Simulation summary

* platinum oxide Pt3O8 (R-3): vdW-DF2 volume 11.6 Å³/atom
* sodium peroxide (P63/mmc): DFT-PBEsol volume 12.4 Å³/atom; vs experimental value: NaO (P-62m): volume 12.48 Å³/atom (diffraction)
* hafnium palladium antimonide Hf2PdSb3 (P-4m2): DFT (LDA) volume 21.0 Å³/atom
* trigonal barium disilicide (P-3m1), -1.6% uniaxial strain along [11-20]: DFT-r2SCAN volume 25.4 Å³/atom; vs experimental value: unstrained BaSi2 (P-3m1): volume 25.20 Å³/atom (diffraction)
* SrN6 (Fddd): DFT-HSE06 volume 15.2 Å³/atom
* RuCu8 (I4/mmm), at 6 GPa: DFT-PBEsol volume 11.3 Å³/atom
* barium chromium fluoride BaCrF6 (R-3m), at 4 GPa: DFT (LDA) volume 12.3 Å³/atom; vs experimental value: BaCrF6 (R-3m) at ambient pressure: volume 13.83 Å³/atom (diffraction)
* ordered Nb0.5Ta0.5W2 (Cmmm): DFT-PBEsol volume 16.2 Å³/atom
* kesterite-type CZTSe, -2% uniaxial strain along [001]: r2SCAN+D3(BJ) volume 22.6 Å³/atom; vs experimental value: unstrained Cu2ZnSnSe4 (I-42m): volume 22.93 Å³/atom (diffraction)
* ordered Ge0.2Si0.8C (I-4m2): DFT-r2SCAN volume 10.6 Å³/atom
* Sr-Zn-Tl compound Sr4ZnTl (P4/mmm): DFT-r2SCAN volume 39.0 Å³/atom
* Mo4B2SnGe (P-6m2): PET-MAD-S 1.6 (machine-learned potential) volume 14.3 Å³/atom